Task: estimate the r²SCAN result for a neutral O interstitial in W2Ta3 in Fmmm (35-atom cell).
Answer: maximum host-atom displacement 0.356 Å

Task: estimate the rVV10 result for a sheet of SnGeSSe in Pm (4 layers).
Answer: mean nearest-neighbour distance 2.586 Å, vertical height h between the lowest and highest atoms 19.76 Å and avg. interlayer spacing 5.692 Å

Q: What does PET-OMAD-S (machine-learned potential) give for Al2InGa3Sb6 in #157?
A: The atomic volume is 29.7 Å³/atom.

Q: What does GGA-PBEsol give for HfMoN2 in P3?
A: The mean density of states in a window of roughly ±0.4 eV centred on EF is 0.193 states/eV per atom.

Task: estimate the RPBE result for the (001) facet of orthorhombic Ta3N5 (5.1 Å film).
Answer: ionization potential 4.75 eV
Experimentally, Ta3N5 (orthorhombic, Cmcm) has an ionisation energy of 6.2 eV (nanostructure, UPS).

Q: What does GGA-PBEsol give for Ni3Fe in #139?
A: The lattice parameter a is 3.486 Å and the c-axis length is 6.972 Å.

Q: What does GGA-PBE give for the (100) facet of PbSrNb2O6 in #121 (5.7 Å film) (remark: doubtful: the average over energy may be far from the value at the Fermi level itself, and can even change the other way)?
A: The mean density of states in a window of roughly ±0.2 eV centred on EF is 0.308 states/eV per atom.

Q: What does WC give for a (001)-cut slab of RhCo2 (about 12 Å thick ({110} on the underlying cubic axes), with Ru for the outermost Co)?
A: The calculated band gap is 0.00 eV.

Q: What does GGA-PBE give for the (0001) facet of phenacite-type Ge3N4 (4.7 Å film)?
A: The electron affinity (EA) is 5.77 eV.

Q: What does GGA-PBEsol give for the (001) surface of orthorhombic NiGe in Pnma (8.6 Å film)?
A: The mean nearest-neighbour distance is 2.333 Å, the slab thickness between the outermost nuclei is 7.458 Å and the min. internuclear distance is 2.323 Å.

Q: What does r²SCAN give for an As_N center (site 1 of 3) in ordered Ta0.4Nb0.6N in #5 (20% As)?
A: The lattice parameter a is 10.92 Å, the unit cell dimension b is 5.349 Å, the c-axis length is 4.303 Å, the mean distance between the dopant and its 6 nearest neighbours is 2.436 Å and the lattice volume change on a per-atom basis is 13.11 %.

Task: estimate the r²SCAN+D3(BJ) result for Rb3Au3Sb2 in R-3m.
Answer: formation energy from the elements -0.53 eV atom⁻¹